- half-Heusler LiMgP in F-43m: DFT-HSE06 calculated band gap 2.15 eV [measured: band gap = 2.3 eV (cubic MgAgAs type (C1b, half-Heusler), powder, 300 K, UV-Vis diffuse reflectance)]
- HoSeBr in No. 59, Be(i): the study of a defect (r2SCAN+rVV10, against HSE06's band edges) defect's formation energy in mid-gap, under the growth that favours it 0.99 eV, interstitial's formation energy in mid-gap, from its element 0.98 eV
- β-chromium arsenate: r2SCAN+U bulk modulus 109 GPa
- Cu7PS6 in No. 198: a calculation of effective masses (r2SCAN on HSE06's structure, without spin-orbit coupling) density-of-states mass of the electrons 0.68 mₑ, density-of-states mass of the holes 10.42 mₑ, mean hole mass 5.58 mₑ, electrons' least distance to the next band, among the states near their edge 0.50 eV, electron mass in the lightest direction 0.71 mₑ, electron mass in the heaviest direction 0.71 mₑ
- La2HfSe5 in No. 62: r2SCAN+rVV10 (remark: without LO-TO splitting) highest zone-center phonon frequency 211 cm⁻¹
- Zn2GeTe4 in No. 121: DFT-HSE06 calculated least direct gap 1.81 eV, density 5.40 g/cm³, energy above competing phases 20 meV/atom
- AgMg2AlSe4 in No. 31: DFT-r2SCAN volume 25.5 Å³ per atom
- Y2Ni21B6 (110) surface in No. 225: DFT-r2SCAN surface energy 2.34 J/m²